Relaxed structures from a DFT study of Pt on Dy's site in Dy2O3 (Ia-3)

They can include metastable forms and reference structures, such as a clean host or a free molecule. Learned potentials proposed many of the starting structures, and made any amorphous part.

A periodic cell (Dy31O48Pt, charge +2, net moment 1 μB), relaxed in HSE06 with forces of up to 0.22 eV/Å left:
80
Lattice="0 0 -10.5989 0 10.5989 0 10.5989 0 0" pbc="T T T"
Dy 0.031 0.062 -10.589
Dy 7.959 7.63 -10.589
Dy 2.682 8.323 -10.581
O 9.184 9.246 -9.552
O 6.785 3.934 -9.546
O 1.505 6.719 -9.544
O 3.511 1.26 -9.389
O 9.547 1.509 -9.226
O 1.02 3.838 -9.238
O 6.29 6.849 -9.234
O 6.646 1.062 -9.107
O 3.916 4.215 -9.106
O 9.218 6.376 -9.075
O 4.212 9.333 -9.075
O 1.583 9.659 -8.952
Dy 5.299 2.656 -8.285
Dy 0.021 7.949 -8.268
Pt 3.025 0 -7.952
Dy 8.299 0 -7.951
Dy 2.304 5.299 -7.951
Dy 7.607 5.299 -7.952
Dy 0.022 2.649 -7.635
Dy 5.298 7.943 -7.617
O 1.583 0.942 -6.951
O 4.213 1.265 -6.829
O 9.218 4.223 -6.827
O 3.916 6.384 -6.797
O 6.646 9.537 -6.797
O 6.29 3.751 -6.669
O 1.019 6.762 -6.665
O 9.547 9.089 -6.677
O 3.509 9.34 -6.514
O 9.184 1.353 -6.351
O 1.505 3.88 -6.359
O 6.785 6.665 -6.357
Dy 2.682 2.276 -5.323
Dy 7.959 2.969 -5.315
Dy 5.296 5.309 -5.292
Dy 10.584 5.268 -5.299
Dy 2.587 7.576 -5.294
Dy 7.961 8.269 -5.3
Dy 0.032 10.537 -5.315
Dy 5.326 10.571 -5.285
O 6.782 1.34 -4.295
O 3.797 3.912 -4.278
O 9.112 6.666 -4.25
O 1.518 9.21 -4.219
O 1.068 1.498 -4
O 9.537 3.783 -3.94
O 4.239 6.821 -3.938
O 6.345 9.088 -3.928
O 3.944 1.03 -3.841
O 6.67 4.244 -3.816
O 1.368 6.332 -3.81
O 9.254 9.566 -3.817
Dy 5.3 2.657 -3.003
Dy 0.001 7.942 -2.966
Dy 2.329 0.001 -2.652
Dy 7.621 -0.001 -2.652
Dy 2.997 5.299 -2.652
Dy 8.28 5.3 -2.652
Dy 0.001 2.658 -2.338
Dy 5.3 7.942 -2.301
O 9.254 1.033 -1.488
O 1.368 4.268 -1.494
O 6.67 6.355 -1.488
O 3.944 9.569 -1.464
O 6.345 1.512 -1.376
O 4.239 3.779 -1.365
O 9.537 6.816 -1.364
O 1.068 9.101 -1.305
O 1.518 1.389 -1.085
O 9.111 3.933 -1.055
O 3.796 6.687 -1.027
O 6.782 9.26 -1.009
Dy 5.326 0.028 -0.02
Dy 7.961 2.33 -0.003
Dy 2.587 3.022 -0.01
Dy 5.296 5.29 -0.011
Dy 10.583 5.33 -0.005

A periodic cell (Dy31O48Pt, charge +1), relaxed in HSE06 with forces of up to 0.11 eV/Å left:
80
Lattice="0 0 -10.5989 0 10.5989 0 10.5989 0 0" pbc="T T T"
Dy 0.062 0.06 -10.566
Dy 7.95 7.642 -10.581
Dy 2.682 8.333 -10.566
O 6.785 3.933 -9.554
O 1.509 6.706 -9.553
O 9.181 9.253 -9.553
O 3.554 1.317 -9.479
O 9.556 1.508 -9.218
O 1.015 3.835 -9.235
O 6.289 6.847 -9.228
O 6.655 1.063 -9.11
O 3.914 4.239 -9.107
O 9.217 6.378 -9.079
O 4.245 9.324 -9.08
O 1.575 9.629 -8.982
Dy 5.278 2.644 -8.306
Dy 0.042 7.966 -8.279
Pt 3.068 -0.001 -7.951
Dy 8.295 0 -7.952
Dy 2.298 5.299 -7.95
Dy 7.602 5.3 -7.952
Dy 0.042 2.634 -7.624
Dy 5.278 7.956 -7.596
O 1.576 0.972 -6.922
O 4.245 1.274 -6.824
O 9.216 4.222 -6.823
O 3.914 6.36 -6.797
O 6.655 9.537 -6.793
O 6.289 3.753 -6.675
O 1.014 6.765 -6.668
O 9.555 9.091 -6.684
O 3.552 9.281 -6.424
O 9.182 1.346 -6.35
O 1.509 3.892 -6.349
O 6.785 6.665 -6.349
Dy 2.683 2.266 -5.337
Dy 7.95 2.957 -5.323
Dy 5.291 5.302 -5.298
Dy 10.584 5.27 -5.297
Dy 2.597 7.58 -5.298
Dy 7.966 8.28 -5.303
Dy 0.063 10.538 -5.338
Dy 5.289 10.538 -5.294
O 6.775 1.335 -4.293
O 3.797 3.913 -4.276
O 9.104 6.667 -4.249
O 1.504 9.202 -4.204
O 1.065 1.5 -4.001
O 9.526 3.781 -3.944
O 4.243 6.813 -3.931
O 6.35 9.077 -3.924
O 3.934 1.027 -3.836
O 6.67 4.243 -3.817
O 1.35 6.328 -3.796
O 9.252 9.568 -3.823
Dy 5.297 2.649 -3.012
Dy 10.596 7.947 -2.963
Dy 2.314 0 -2.652
Dy 7.621 0 -2.652
Dy 2.984 5.3 -2.653
Dy 8.28 5.3 -2.652
Dy 10.596 2.653 -2.34
Dy 5.296 7.951 -2.293
O 9.252 1.031 -1.483
O 1.35 4.272 -1.508
O 6.669 6.357 -1.487
O 3.934 9.572 -1.466
O 6.349 1.523 -1.38
O 4.243 3.787 -1.373
O 9.526 6.818 -1.36
O 1.065 9.099 -1.303
O 1.504 1.396 -1.1
O 9.104 3.931 -1.055
O 3.797 6.686 -1.027
O 6.774 9.264 -1.011
Dy 5.289 0.062 -0.01
Dy 7.967 2.318 -0.001
Dy 2.598 3.017 -0.005
Dy 5.293 5.297 -0.006
Dy 10.582 5.329 -0.007

A periodic cell (Dy31O48Pt, net moment 1 μB), relaxed in HSE06 with forces of up to 0.13 eV/Å left:
80
Lattice="0 0 -10.5989 0 10.5989 0 10.5989 0 0" pbc="T T T"
Dy 0.035 0.046 -10.584
Dy 5.296 0.037 -10.577
Dy 7.944 7.622 -10.593
Dy 2.667 8.338 -10.559
O 3.915 1.516 -9.808
O 6.775 3.931 -9.566
O 1.494 6.702 -9.554
O 9.153 9.234 -9.56
O 9.558 1.507 -9.232
O 1.02 3.818 -9.239
O 6.292 6.848 -9.234
O 6.702 1.042 -9.097
O 3.906 4.286 -9.105
O 9.208 6.352 -9.087
O 4.14 9.305 -9.057
O 1.444 9.612 -8.994
Dy 5.247 2.602 -8.355
Dy 0.009 7.944 -8.273
Dy 2.286 5.296 -7.955
Dy 7.58 5.292 -7.958
Dy 8.312 10.594 -7.951
Pt 2.87 10.528 -7.887
Dy 0.018 2.638 -7.63
Dy 5.26 7.979 -7.576
O 1.443 0.961 -6.882
O 4.141 1.278 -6.844
O 9.21 4.235 -6.825
O 3.903 6.337 -6.802
O 6.688 9.543 -6.808
O 6.29 3.751 -6.679
O 1.015 6.769 -6.665
O 9.553 9.079 -6.668
O 1.496 3.886 -6.351
O 6.775 6.66 -6.351
O 9.153 1.355 -6.343
O 3.811 9.167 -6.222
Dy 2.666 2.25 -5.343
Dy 7.939 2.972 -5.322
Dy 5.281 5.285 -5.312
Dy 10.582 5.275 -5.301
Dy 2.62 7.581 -5.29
Dy 7.948 8.271 -5.302
Dy 0.031 10.545 -5.314
Dy 5.301 10.57 -5.332
O 6.794 1.363 -4.277
O 3.785 3.898 -4.291
O 9.097 6.659 -4.25
O 1.499 9.209 -4.212
O 1.057 1.491 -3.978
O 9.53 3.784 -3.944
O 4.246 6.781 -3.925
O 6.347 9.093 -3.938
O 3.939 1.036 -3.836
O 6.661 4.247 -3.817
O 1.345 6.326 -3.796
O 9.238 9.548 -3.811
Dy 5.299 2.644 -2.995
Dy 10.596 7.942 -2.971
Dy 7.61 -0.001 -2.656
Dy 2.993 5.302 -2.659
Dy 8.271 5.292 -2.654
Dy 2.328 0.001 -2.646
Dy 10.595 2.648 -2.334
Dy 5.296 7.953 -2.312
O 9.245 1.032 -1.491
O 1.34 4.28 -1.533
O 6.664 6.35 -1.5
O 3.936 9.552 -1.469
O 6.368 1.502 -1.387
O 4.255 3.842 -1.409
O 9.533 6.803 -1.367
O 1.057 9.1 -1.321
O 1.493 1.39 -1.085
O 9.1 3.929 -1.056
O 6.806 9.227 -1.053
O 3.784 6.701 -1.025
Dy 7.951 2.315 -0.006
Dy 2.641 3.027 -0.035
Dy 5.284 5.309 -0.007
Dy 10.585 5.312 -0.006

A periodic cell (Dy31O48Pt, charge -1), relaxed in HSE06:
80
Lattice="0 0 -10.5989 0 10.5989 0 10.5989 0 0" pbc="T T T"
Dy 5.282 5.328 -10.589
Dy 10.575 5.286 -10.59
Dy 7.95 7.614 -10.596
Dy 5.245 0.007 -10.505
O 3.963 1.535 -9.767
O 6.8 3.963 -9.573
O 1.475 6.682 -9.562
O 9.111 9.236 -9.571
O 9.543 1.512 -9.25
O 1.034 3.789 -9.234
O 6.33 6.85 -9.213
O 1.317 9.724 -9.217
O 6.693 1.028 -9.072
O 3.911 4.311 -9.104
O 9.243 6.381 -9.088
O 4.015 9.02 -9.044
Dy 5.262 2.631 -8.312
Dy 0.043 7.997 -8.288
Dy 2.285 5.29 -7.959
Dy 8.314 10.589 -7.955
Dy 7.626 5.304 -7.948
Pt 2.637 9.865 -7.735
Dy 0.076 2.549 -7.628
Dy 5.287 7.954 -7.545
O 9.284 4.193 -6.863
O 1.481 0.743 -6.806
O 3.905 6.342 -6.792
O 6.702 9.549 -6.808
O 6.413 3.852 -6.699
O 1.009 6.744 -6.682
O 9.541 9.062 -6.667
O 4.489 1.745 -6.498
O 1.524 3.833 -6.37
O 9.164 1.343 -6.347
O 6.784 6.664 -6.327
O 3.888 9.286 -6.183
Dy 5.359 0.086 -5.346
Dy 2.72 2.225 -5.345
Dy 7.959 2.978 -5.335
Dy 0.01 5.25 -5.326
Dy 5.278 5.252 -5.321
Dy 2.625 7.621 -5.332
Dy 7.941 8.277 -5.287
Dy 0.033 10.523 -5.293
O 9.104 6.633 -4.279
O 6.861 1.392 -4.211
O 3.778 3.902 -4.247
O 1.502 9.191 -4.208
O 1.041 1.47 -3.957
O 9.537 3.792 -3.953
O 4.25 6.796 -3.947
O 6.349 9.108 -3.925
O 3.952 1.018 -3.765
O 6.661 4.246 -3.815
O 1.37 6.322 -3.84
O 9.222 9.512 -3.775
Dy 5.3 2.638 -2.974
Dy 10.595 7.912 -2.999
Dy 2.993 5.304 -2.669
Dy 8.272 5.291 -2.663
Dy 2.316 -0.001 -2.648
Dy 7.588 10.583 -2.629
Dy 0 2.66 -2.345
Dy 5.283 7.967 -2.316
O 9.197 1.089 -1.536
O 1.346 4.287 -1.526
O 6.66 6.354 -1.508
O 4.269 3.85 -1.392
O 9.541 6.782 -1.376
O 1.005 9.099 -1.389
O 3.912 9.545 -1.439
O 6.312 1.459 -1.339
O 1.48 1.397 -1.092
O 9.084 3.929 -1.058
O 3.779 6.694 -1.05
O 6.778 9.214 -1.021
Dy 10.563 0.043 -0.068
Dy 7.916 2.315 -0.001
Dy 2.666 3 -0.022
Dy 2.593 8.297 -0.019

A periodic cell (Dy31O48Pt, charge -2, net moment 1 μB), relaxed in HSE06 with forces of up to 0.20 eV/Å left:
80
Lattice="0 0 -10.5989 0 10.5989 0 10.5989 0 0" pbc="T T T"
Dy 5.286 5.334 -10.587
Dy 7.948 7.615 -10.595
Dy 2.658 8.323 -10.579
Dy 5.275 10.597 -10.543
O 3.979 1.531 -9.796
O 6.799 3.947 -9.579
O 1.498 6.684 -9.576
O 9.103 9.233 -9.572
O 9.55 1.513 -9.25
O 4.34 8.956 -9.299
O 1.035 3.809 -9.243
O 6.375 6.797 -9.207
O 1.314 9.65 -9.18
O 6.704 1.042 -9.094
O 3.914 4.306 -9.11
O 9.256 6.358 -9.106
Dy 5.255 2.619 -8.325
Dy 0.05 7.988 -8.281
Dy 2.289 5.298 -7.962
Dy 7.623 5.306 -7.957
Dy 8.306 10.596 -7.963
Dy 0.052 2.596 -7.624
Dy 5.281 7.978 -7.588
Pt 2.571 9.686 -7.611
O 1.383 1.015 -6.79
O 9.258 4.224 -6.823
O 3.908 6.336 -6.809
O 6.695 9.563 -6.815
O 6.401 3.853 -6.704
O 0.977 6.715 -6.683
O 9.536 9.077 -6.68
O 4.469 1.731 -6.519
O 9.116 1.352 -6.355
O 1.517 3.901 -6.355
O 6.79 6.676 -6.339
O 3.919 9.206 -6.13
Dy 5.335 0.087 -5.355
Dy 2.695 2.257 -5.371
Dy 0.074 10.551 -5.357
Dy 7.948 2.983 -5.332
Dy 0.001 5.259 -5.308
Dy 5.276 5.275 -5.332
Dy 2.601 7.609 -5.347
Dy 7.943 8.292 -5.301
O 3.782 3.928 -4.253
O 9.094 6.653 -4.263
O 6.838 1.395 -4.229
O 1.497 9.201 -4.218
O 1.046 1.476 -3.943
O 9.529 3.788 -3.939
O 4.252 6.798 -3.95
O 6.362 9.122 -3.937
O 3.941 1.041 -3.782
O 6.659 4.262 -3.82
O 1.357 6.338 -3.821
O 9.238 9.54 -3.807
Dy 5.298 2.651 -2.988
Dy 10.596 7.946 -2.993
Dy 2.314 0.004 -2.659
Dy 7.614 0.002 -2.653
Dy 2.995 5.318 -2.669
Dy 8.274 5.294 -2.659
Dy 0.005 2.65 -2.341
Dy 5.291 7.975 -2.331
O 9.226 1.071 -1.52
O 1.357 4.276 -1.538
O 6.662 6.354 -1.509
O 3.924 9.561 -1.501
O 6.357 1.492 -1.38
O 4.267 3.854 -1.395
O 9.54 6.796 -1.38
O 1.03 9.108 -1.382
O 1.488 1.394 -1.077
O 9.098 3.937 -1.056
O 3.788 6.696 -1.06
O 6.817 9.219 -1.067
Dy 10.594 0.028 -0.03
Dy 7.931 2.319 -0.012
Dy 2.669 3 -0.015
Dy 0 5.306 -0.01

A periodic cell (Dy31O48Pt, charge -3), relaxed in HSE06 with forces of up to 0.14 eV/Å left:
80
Lattice="0 0 -10.5989 0 10.5989 0 10.5989 0 0" pbc="T T T"
Dy 5.283 5.333 -10.578
Dy 7.931 7.621 -10.58
Dy 2.73 8.356 -10.501
O 3.982 1.521 -9.807
O 6.793 3.934 -9.576
O 1.502 6.68 -9.603
O 9.102 9.229 -9.566
O 4.644 8.864 -9.528
O 9.556 1.508 -9.247
O 1.034 3.821 -9.248
O 6.391 6.744 -9.194
O 6.711 1.052 -9.112
O 3.908 4.295 -9.106
O 9.252 6.342 -9.106
O 1.331 9.621 -9.144
Dy 5.251 2.603 -8.325
Dy 0.062 7.977 -8.269
Dy 8.291 0.001 -7.962
Dy 2.28 5.317 -7.96
Dy 7.607 5.305 -7.947
Dy 0.008 2.653 -7.622
Dy 5.222 7.998 -7.629
Pt 2.563 9.433 -7.579
O 9.23 4.251 -6.78
O 3.906 6.288 -6.795
O 6.668 9.57 -6.831
O 1.305 1.21 -6.743
O 6.382 3.849 -6.696
O 0.927 6.684 -6.671
O 9.514 9.076 -6.696
O 4.44 1.724 -6.524
O 9.082 1.349 -6.357
O 1.513 3.962 -6.337
O 6.779 6.69 -6.344
O 3.922 9.155 -6.098
Dy 5.303 0.08 -5.36
Dy 2.669 2.289 -5.37
Dy 2.577 7.585 -5.356
Dy 0.131 10.538 -5.43
Dy 7.934 2.98 -5.33
Dy 5.279 5.301 -5.324
Dy 10.586 5.261 -5.278
Dy 7.927 8.304 -5.312
O 6.813 1.397 -4.247
O 3.785 3.952 -4.243
O 9.074 6.667 -4.246
O 1.497 9.191 -4.205
O 1.04 1.463 -3.929
O 9.512 3.777 -3.919
O 4.251 6.806 -3.932
O 6.357 9.131 -3.944
O 3.926 1.049 -3.786
O 6.659 4.262 -3.809
O 1.338 6.342 -3.79
O 9.253 9.557 -3.838
Dy 5.283 2.655 -2.999
Dy 10.586 7.97 -2.979
Dy 2.304 -0.001 -2.656
Dy 7.644 0.012 -2.689
Dy 2.995 5.329 -2.657
Dy 8.267 5.303 -2.649
Dy 0.013 2.64 -2.336
Dy 5.292 7.987 -2.322
O 9.248 1.057 -1.507
O 1.358 4.269 -1.535
O 6.654 6.354 -1.497
O 3.932 9.581 -1.534
O 6.404 1.526 -1.415
O 4.264 3.85 -1.39
O 9.524 6.807 -1.371
O 1.05 9.101 -1.36
O 1.488 1.388 -1.059
O 9.102 3.94 -1.056
O 3.784 6.697 -1.051
O 6.871 9.233 -1.12
Dy 0.019 0.008 -0.001
Dy 5.315 0.025 -0.004
Dy 7.949 2.324 -0.008
Dy 2.667 2.997 -0.011
Dy 0.004 5.323 -0.013

A periodic cell (Dy31O48Pt, charge +3, net moment 2 μB), relaxed in DD-RSH-CAM:
80
Lattice="0 0 -10.5989 0 10.5989 0 10.5989 0 0" pbc="T T T"
Dy 0.034 0.046 -10.575
Dy 2.671 8.314 -10.569
O 6.8 3.933 -9.524
O 1.512 6.709 -9.54
O 9.176 9.245 -9.547
O 3.208 1.2 -9.399
O 6.319 6.836 -9.251
O 9.534 1.501 -9.228
O 1.017 3.869 -9.237
O 6.619 1.07 -9.108
O 3.931 4.145 -9.092
O 9.225 6.374 -9.094
O 4.198 9.381 -9.026
O 1.533 9.599 -8.943
Dy 0.025 7.944 -8.253
Dy 5.372 2.69 -8.225
Pt 2.944 0.001 -7.956
Dy 8.297 0.001 -7.951
Dy 2.314 5.301 -7.951
Dy 7.655 5.298 -7.952
Dy 0.024 2.655 -7.651
Dy 5.374 7.906 -7.678
O 1.531 1.01 -6.97
O 4.2 1.213 -6.876
O 9.224 4.225 -6.806
O 3.93 6.462 -6.808
O 6.62 9.528 -6.795
O 6.316 3.759 -6.651
O 1.015 6.731 -6.664
O 9.534 9.099 -6.676
O 3.162 9.396 -6.514
O 9.176 1.353 -6.355
O 1.513 3.892 -6.362
O 6.801 6.663 -6.379
Dy 5.393 0.023 -5.258
Dy 2.671 2.285 -5.337
Dy 7.992 2.974 -5.302
Dy 5.316 5.321 -5.284
Dy 10.585 5.255 -5.293
Dy 2.558 7.502 -5.252
Dy 7.972 8.261 -5.294
Dy 0.036 10.553 -5.33
O 6.801 1.347 -4.287
O 3.815 3.912 -4.291
O 1.562 9.218 -4.257
O 9.117 6.666 -4.247
O 1.086 1.491 -3.986
O 3.958 1.034 -3.864
O 9.545 3.778 -3.922
O 4.249 6.802 -3.925
O 6.352 9.107 -3.929
O 6.673 4.246 -3.821
O 1.366 6.323 -3.795
O 9.272 9.563 -3.824
Dy 5.306 2.663 -2.998
Dy 0.008 7.947 -2.966
Dy 2.347 0.002 -2.651
Dy 3.01 5.299 -2.652
Dy 8.283 5.3 -2.652
Dy 7.657 10.598 -2.651
Dy 0.009 2.653 -2.338
Dy 5.308 7.934 -2.306
O 9.272 1.036 -1.482
O 1.366 4.277 -1.507
O 6.674 6.352 -1.482
O 6.352 1.492 -1.376
O 4.248 3.795 -1.377
O 9.545 6.822 -1.382
O 3.958 9.563 -1.441
O 1.085 9.109 -1.32
O 9.118 3.933 -1.056
O 1.561 1.383 -1.043
O 3.815 6.686 -1.013
O 6.801 9.252 -1.016
Dy 7.971 2.338 -0.009
Dy 2.558 3.099 -0.049
Dy 5.315 5.277 -0.019
Dy 10.585 5.345 -0.01
Dy 7.992 7.624 -0.002
Dy 5.389 10.578 -0.045

A periodic cell (Dy31O48Pt, charge +2, net moment 1 μB), relaxed in DD-RSH-CAM:
80
Lattice="0 0 -10.5989 0 10.5989 0 10.5989 0 0" pbc="T T T"
Dy 0.036 0.061 -10.59
Dy 7.96 7.636 -10.588
Dy 2.682 8.323 -10.574
O 6.781 3.933 -9.543
O 1.504 6.719 -9.54
O 9.19 9.248 -9.548
O 3.503 1.252 -9.373
O 9.547 1.505 -9.225
O 1.022 3.843 -9.238
O 6.292 6.848 -9.234
O 6.646 1.067 -9.109
O 3.916 4.208 -9.108
O 9.215 6.378 -9.08
O 4.207 9.35 -9.065
O 1.588 9.655 -8.95
Dy 5.296 2.654 -8.281
Dy 0.024 7.949 -8.267
Pt 3.011 0 -7.952
Dy 8.295 0 -7.951
Dy 2.309 5.299 -7.951
Dy 7.607 5.3 -7.951
Dy 0.024 2.65 -7.637
Dy 5.295 7.945 -7.622
O 1.588 0.945 -6.953
O 4.207 1.248 -6.838
O 9.215 4.221 -6.823
O 3.916 6.391 -6.795
O 6.645 9.532 -6.794
O 6.292 3.751 -6.669
O 1.022 6.757 -6.665
O 9.547 9.094 -6.678
O 3.502 9.347 -6.53
O 9.19 1.351 -6.355
O 1.504 3.881 -6.362
O 6.781 6.666 -6.36
Dy 2.682 2.276 -5.33
Dy 7.961 2.963 -5.315
Dy 5.295 5.308 -5.295
Dy 10.585 5.266 -5.299
Dy 2.588 7.578 -5.294
Dy 7.961 8.268 -5.301
Dy 0.036 10.539 -5.314
Dy 5.326 10.571 -5.288
O 6.778 1.339 -4.294
O 3.8 3.91 -4.277
O 9.116 6.667 -4.247
O 1.517 9.208 -4.217
O 1.074 1.496 -4.001
O 9.534 3.786 -3.939
O 4.238 6.815 -3.937
O 6.347 9.092 -3.927
O 3.944 1.031 -3.847
O 6.671 4.242 -3.82
O 1.369 6.336 -3.815
O 9.255 9.561 -3.821
Dy 5.299 2.656 -3.002
Dy 0.002 7.944 -2.961
Dy 2.329 0 -2.652
Dy 7.628 0 -2.652
Dy 2.991 5.299 -2.652
Dy 8.279 5.299 -2.652
Dy 0.002 2.655 -2.343
Dy 5.299 7.943 -2.302
O 9.255 1.037 -1.483
O 1.368 4.263 -1.489
O 6.671 6.357 -1.484
O 3.944 9.568 -1.456
O 6.346 1.507 -1.376
O 4.237 3.784 -1.368
O 9.533 6.813 -1.365
O 1.074 9.103 -1.303
O 1.517 1.392 -1.087
O 9.116 3.932 -1.056
O 3.8 6.689 -1.027
O 6.778 9.261 -1.011
Dy 5.326 0.028 -0.016
Dy 7.961 2.331 -0.003
Dy 2.588 3.021 -0.01
Dy 5.295 5.291 -0.009
Dy 10.585 5.333 -0.006

A periodic cell (Dy31O48Pt, charge +1), relaxed in DD-RSH-CAM with forces of up to 0.16 eV/Å left:
80
Lattice="0 0 -10.5989 0 10.5989 0 10.5989 0 0" pbc="T T T"
Dy 0.064 0.062 -10.564
Dy 7.951 7.645 -10.58
Dy 2.685 8.335 -10.562
O 6.781 3.931 -9.551
O 3.544 1.312 -9.465
O 1.508 6.709 -9.549
O 9.187 9.253 -9.55
O 9.555 1.505 -9.217
O 1.017 3.84 -9.235
O 6.29 6.844 -9.228
O 6.654 1.067 -9.112
O 3.913 4.233 -9.109
O 9.217 6.38 -9.082
O 4.241 9.344 -9.068
O 1.587 9.63 -8.975
Dy 5.277 2.641 -8.302
Dy 0.043 7.966 -8.276
Dy 8.293 0.001 -7.952
Dy 7.603 5.3 -7.953
Pt 3.064 10.597 -7.95
Dy 2.3 5.298 -7.95
Dy 0.042 2.635 -7.628
Dy 5.277 7.959 -7.6
O 1.588 0.971 -6.929
O 4.241 1.255 -6.836
O 9.216 4.22 -6.819
O 3.913 6.366 -6.796
O 6.655 9.533 -6.79
O 6.29 3.757 -6.675
O 1.016 6.761 -6.669
O 9.553 9.094 -6.686
O 9.188 1.346 -6.353
O 1.507 3.888 -6.352
O 6.781 6.667 -6.352
O 3.543 9.286 -6.438
Dy 2.686 2.265 -5.341
Dy 7.95 2.954 -5.324
Dy 5.29 5.304 -5.299
Dy 10.585 5.269 -5.296
Dy 2.596 7.583 -5.299
Dy 7.967 8.278 -5.303
Dy 0.066 10.536 -5.34
Dy 5.287 10.537 -5.296
O 6.771 1.335 -4.293
O 3.801 3.911 -4.276
O 9.107 6.668 -4.247
O 1.502 9.201 -4.201
O 1.069 1.495 -4.003
O 9.522 3.783 -3.944
O 4.241 6.811 -3.93
O 6.351 9.079 -3.924
O 3.934 1.026 -3.842
O 6.67 4.241 -3.821
O 1.35 6.332 -3.799
O 9.252 9.566 -3.825
Dy 5.296 2.647 -3.013
Dy 10.596 7.947 -2.96
Dy 2.316 -0.001 -2.653
Dy 7.621 -0.001 -2.651
Dy 2.981 5.3 -2.653
Dy 8.279 5.3 -2.651
Dy 10.597 2.653 -2.343
Dy 5.296 7.952 -2.292
O 9.252 1.034 -1.481
O 1.351 4.269 -1.504
O 6.67 6.359 -1.484
O 3.934 9.573 -1.46
O 6.351 1.521 -1.381
O 4.24 3.789 -1.374
O 9.523 6.816 -1.36
O 1.069 9.104 -1.301
O 1.502 1.397 -1.103
O 9.107 3.931 -1.058
O 3.8 6.687 -1.028
O 6.77 9.264 -1.011
Dy 5.288 0.064 -0.007
Dy 7.968 2.319 0
Dy 2.596 3.014 -0.004
Dy 5.292 5.295 -0.005
Dy 10.583 5.33 -0.008

A periodic cell (Dy31O48Pt, net moment 1 μB), relaxed in DD-RSH-CAM:
80
Lattice="0 0 -10.5989 0 10.5989 0 10.5989 0 0" pbc="T T T"
Dy 0.032 0.045 -10.583
Dy 5.295 0.04 -10.577
Dy 7.945 7.627 -10.596
Dy 2.668 8.335 -10.554
O 3.921 1.522 -9.808
O 6.774 3.929 -9.565
O 9.154 9.234 -9.556
O 1.49 6.701 -9.55
O 9.556 1.504 -9.23
O 1.021 3.822 -9.237
O 6.296 6.849 -9.235
O 6.702 1.046 -9.101
O 3.908 4.284 -9.108
O 9.205 6.352 -9.091
O 4.139 9.316 -9.055
O 1.448 9.607 -8.99
Dy 5.246 2.603 -8.349
Dy 0.009 7.944 -8.273
Dy 2.293 5.295 -7.954
Dy 7.576 5.292 -7.957
Dy 8.306 10.594 -7.951
Pt 2.871 10.526 -7.885
Dy 0.018 2.638 -7.629
Dy 5.258 7.98 -7.583
O 1.448 0.959 -6.881
O 4.139 1.27 -6.846
O 9.209 4.235 -6.822
O 3.905 6.34 -6.799
O 6.686 9.539 -6.803
O 6.294 3.753 -6.678
O 1.016 6.764 -6.666
O 9.549 9.081 -6.669
O 1.492 3.885 -6.355
O 6.772 6.663 -6.352
O 9.155 1.355 -6.346
O 3.807 9.166 -6.23
Dy 2.666 2.253 -5.347
Dy 7.939 2.969 -5.322
Dy 5.282 5.284 -5.313
Dy 10.584 5.273 -5.298
Dy 2.622 7.581 -5.291
Dy 7.946 8.271 -5.299
Dy 0.03 10.545 -5.315
Dy 5.297 10.568 -5.332
O 6.789 1.362 -4.277
O 3.787 3.898 -4.291
O 9.101 6.66 -4.249
O 1.494 9.206 -4.209
O 1.06 1.488 -3.98
O 9.527 3.785 -3.943
O 4.247 6.778 -3.922
O 6.346 9.095 -3.935
O 3.935 1.037 -3.839
O 6.664 4.246 -3.819
O 1.345 6.33 -3.799
O 9.239 9.545 -3.815
Dy 5.298 2.646 -3
Dy 10.595 7.942 -2.966
Dy 2.989 5.304 -2.661
Dy 8.274 5.293 -2.654
Dy 7.613 10.597 -2.656
Dy 2.326 0 -2.646
Dy 10.596 2.649 -2.338
Dy 5.297 7.952 -2.308
O 9.246 1.035 -1.489
O 1.343 4.277 -1.531
O 6.667 6.35 -1.496
O 3.933 9.55 -1.465
O 6.37 1.502 -1.392
O 4.255 3.848 -1.413
O 9.531 6.799 -1.367
O 1.06 9.103 -1.317
O 1.489 1.391 -1.087
O 9.103 3.926 -1.058
O 6.802 9.228 -1.055
O 3.788 6.702 -1.026
Dy 7.951 2.313 -0.007
Dy 2.644 3.028 -0.033
Dy 5.285 5.31 -0.005
Dy 10.587 5.312 -0.009
